DFT results

BaSrF2I2 (space group #11), (010) slab, 4.6 Å film
functional: PBEsol
EA: 1.87 eV

Ag2CO3 (space group #11), (001) slab, 9.8 Å film
functional: HSE06@PBE
VBM depth below vacuum: 7.29 eV

tetragonal SiS2 (space group #122), (110) slab, 13.4 Å film
functional: PBE
surface formation energy: 0.56 J/m^2

Ag (space group R-3m)
functional: PBEsol
mean density of states in a window of roughly ±0.4 eV centred on E_F: 0.270 states/eV per atom

Sn4Ge4SSe5Te2 (space group #6)
functional: rev-vdW-DF2
m_e*: 0.27 m₀

CdZnSSe (space group #156)
functional: PBE
calculated maximum bandgap in the neighbourhood of the Fermi energy: 0.724 eV
calculated highest occupied to lowest unoccupied eigenvalue gap: 0.724 eV
measured: Cd0.5Zn0.5S0.5Se0.5 (wurtzite, P63mc): band gap 2.45 eV (film, 300 K, optical transmission)

antiperovskite La3InN (space group #221)
functional: r2SCAN+rVV10
mean atomic volume: 26.9 Å³ per atom
measured: volume 26.96 Å³/atom (diffraction)

MoFePt2 (space group P4/mmm)
functional: PBEsol
ΔH_f: -0.28 eV per atom

BiSeI (space group #62)
functional: r2SCAN
calculated E_gap: 1.87 eV
measured: optical gap 1.32 eV (light polarised E perpendicular to c)

Ga5AlAs6 (space group #156)
functional: r2SCAN
a-axis lattice constant: 3.994 Å
length of lattice vector c: 19.77 Å

K3SbS4 (space group I-43m)
functional: r2SCAN+D3(BJ)
remark: doubtful: it includes the strain energy of another functional's geometry
ΔH_f: -1.15 eV per atom

cristobalite-type BPO4 (space group I-4)
functional: HSE03
calculated maximum bandgap in the neighbourhood of the Fermi energy: 8.822 eV
calculated highest occupied to lowest unoccupied eigenvalue gap: 8.822 eV

TiPdSi2 (space group P21/m), (010) surface, 7.0 Å film
functional: PBEsol
WF: 4.54 eV

ZrTiPt2Si2 (space group Pmn21), (100) surface, 7.7 Å film
functional: r2SCAN
mean NN distance: 2.488 Å
separation of the film's two opposite outermost atomic planes: 6.130 Å
smallest interatomic separation: 2.339 Å

TaNbMoP3 (space group P3m1), neutral O interstitial, under +1% of biaxial strain in the (0001) plane, 24-atom cell
functional: PBEsol
mean density of states in a window of roughly ±0.4 eV centred on E_F: 0.384 states/eV per atom

delta-TiN, (001) slab, 17.0 Å film
functional: AM05
remark: doubtful: it includes the strain energy of another functional's geometry
surface formation energy: 1.52 J/m^2

AlIn2GaO6 (space group R3)
functional: PBE
hole conductivity effective mass (directional harmonic mean): 1.663 m₀
polycrystalline shear modulus in the Voigt-Reuss-Hill approximation: 79.18 GPa
Hill Young's modulus E_H: 204.3 GPa
second-order elastic constant C11: 320.2 GPa
second-order elastic constant C12: 142.1 GPa
second-order elastic constant C13: 85.59 GPa

OsCoSb4 (space group #10), (110) slab, 11.3 Å film
functional: LDA
mean density of states in a window of roughly ±0.2 eV centred on E_F: 0.553 states/eV per atom

Hf3Si2 (space group #127), (100) slab, 10.5 Å film
functional: r2SCAN
mean NN distance: 2.603 Å
separation of the film's two opposite outermost atomic planes: 9.132 Å
smallest interatomic separation: 2.404 Å

SrLaGe4 (space group P6/mmm)
functional: revPBE
mean density of states in a window of roughly ±0.2 eV centred on E_F: 0.476 states/eV per atom

WMoS4 (space group #59), 2D slab, 3 layers
functional: PET-OMat-S+D3(BJ) (machine-learned potential)
energy of cleavage: 0.53 J/m^2

Mo (space group #229), (110) slab, 11.2 Å film
functional: optB86b-vdW
WF: 4.71 eV
measured: work function 4.95 eV ((110) face)

LiNH2O3 (space group #14)
functional: PBEsol+D3(BJ)
calculated E_gap: 2.75 eV

orthorhombic MoGe2, W_Mo defect, 12.5% W
functional: PBEsol
mean density of states in a window of roughly ±0.4 eV centred on E_F: 0.146 states/eV per atom